{"formula": "Tc2Se3S", "sg": "P-1", "case": "(0 0 1) slab", "xc": "r2SCAN+rVV10", "IP [eV]": 5.53}
{"formula": "Al3W4B4", "sg": "Immm", "xc": "r2SCAN+rVV10", "density [g/cc]": 11.38, "formation energy with respect to competing phases [meV atom⁻¹]": 88, "cohesive energy of the solid [eV/atom]": 6.62, "DOS at the Fermi level [per eV per atom]": 0.27}
{"formula": "TiNiNa2O4", "sg": "C2/c", "xc": "r2SCAN+U, with HSE06's ε∞", "highest optical phonon frequency for q → 0 including the nonanalytic term [cm-1]": 707, "birefringence in the static limit": 2.68}
{"formula": "RhMn2O6", "sg": "P4_2/mnm", "xc": "r2SCAN+U", "modulus of rigidity [GPa]": 111, "Young's modulus [GPa]": 290}
{"formula": "PdNd2BaO5", "sg": "P4/mbm", "xc": "an optimally tuned hybrid", "remark": "4f levels left out", "calculated band gap E_g [eV]": 4.49}
{"formula": "MgRbCsGeTe4", "sg": "I-4", "xc": "r2SCAN+rVV10", "density [g/cc]": 4.37, "formation energy with respect to competing phases [meV atom⁻¹]": 38, "cohesive energy of the solid [eV/atom]": 3.02}
{"formula": "Sn2VTaSb2", "sg": "F222", "xc": "r2SCAN", "formation energy from the elements [eV/atom]": -0.06}
{"formula": "AlBiSe2", "sg": "R-3m", "case": "(01-18) slab", "xc": "r2SCAN+rVV10", "surface energy γ [J/m^2]": 0.46}
{"formula": "VTlTeO6", "sg": "Ima2", "xc": "r2SCAN+U", "total magnetic moment per atom [μB/atom]": 0.00}
{"formula": "Ti2MoSi", "sg": "Ama2", "case": "(110) surface", "xc": "r2SCAN", "work function Φ [eV]": 3.77}
{"formula": "In6Cu3TlSiTe13", "sg": "P1", "case": "temperature: 300", "xc": "Boltzmann equation in r2SCAN+rVV10", "average κ_lat (r2SCAN+vdW, 300 K) [W m-1 K-1]": 0.34, "lowest directional κ_L at 300 K (r2SCAN, phonon BTE) [W m-1 K-1]": 0.29, "κ_L anisotropy (max/min) at 300 K from the r²SCAN phonon BTE": 1.30, "mean fractional phonon linewidth at T = 300 K from r²SCAN Boltzmann transport calculations [%]": 3.96, "off-diagonal share of the lattice thermal conductivity at 300 K from r2SCAN Boltzmann transport [%]": 37.62}
{"formula": "Ca2LiC12As", "sg": "P-3m1", "xc": "r2SCAN", "modulus of rigidity [GPa]": 89, "Young's modulus [GPa]": 217}
{"formula": "Zn2MgSe2S", "sg": "P3m1", "case": "(01-14) slab", "xc": "r2SCAN", "surface energy γ [J/m^2]": 0.50}
{"formula": "Ti4O7", "sg": "P1", "xc": "r2SCAN+U", "cell volume per atom [Å3/atom]": 10.8, "expt.": "Ti4O7 (P-1): volume 10.56 Å³/atom (diffraction)"}
{"formula": "LaAsS", "sg": "Pnma", "xc": "r2SCANh", "cell volume per atom [Å3/atom]": 24.2}
{"formula": "Pt3B2", "sg": "R-3c", "case": "(01-12) slab", "xc": "r2SCAN", "surface energy γ [J/m^2]": 1.41}
{"formula": "LiCu2TaTe4", "sg": "P-42m", "case": "temperature: 300", "xc": "r2SCAN+rVV10", "lattice thermal conductivity κ_L in the c direction at 300 K from the phonon BTE with the r2SCAN functional [W m-1 K-1]": 3.22}
{"formula": "Be5Te4Se", "sg": "I-4m2", "xc": "r2SCAN+rVV10", "density [g/cc]": 4.95, "formation energy with respect to competing phases [meV atom⁻¹]": 23, "cohesive energy of the solid [eV/atom]": 3.75}
{"formula": "anatase-type stannic oxide", "xc": "G0W0 with spin-orbit coupling", "calculated band gap E_g [eV]": 3.93, "expt.": "SnO2 (rutile, P42/mnm): band gap 3.8 eV (powder, UV-vis-NIR diffuse reflectance)"}
{"formula": "Cs2CaGeCl6", "sg": "Fm-3m", "xc": "HSE06", "calculated E_g^dir [eV]": 4.71}
{"formula": "Cu3Mn", "sg": "I4/mmm", "case": "(1 1 4) slab", "xc": "r2SCAN", "surface energy γ [J/m^2]": 1.53}
{"formula": "Ta3Bi2Te5", "sg": "I-43m", "xc": "r2SCAN+rVV10", "total magnetic moment per atom [μB/atom]": 0.00}
{"formula": "PdCuO2", "sg": "P4_2/mmc", "case": "temperature: 300", "xc": "Boltzmann equation in PET-OMat, on a structure that the potential relaxed and DFT didn't", "coherence fraction κ_C/κ_L at 300 K (MLIP, BTE) [%]": 2.00, "4ph share of the total scattering rate of heat-carrying phonons at 300 K (phonon BTE with an ML potential) [%]": 10.5, "phonon mean free path at 50% cumulative lattice thermal conductivity at 300 K (BTE, machine-learning potential) [nm]": 101.5, "lattice thermal conductivity along the a axis at 300 K from the Boltzmann transport equation with a machine learning interatomic potential [W m-1 K-1]": 28.31, "lattice thermal conductivity κ_b at 300 K from BTE calculations with an ML potential [W m-1 K-1]": 28.31, "lattice thermal conductivity along the c axis at 300 K (BTE, MLIP) [W m-1 K-1]": 33.47}
{"formula": "tetragonal pentamolybdenum trisilicide", "sg": "I4/mcm", "xc": "linear response in PBEsol", "λ": 0.50}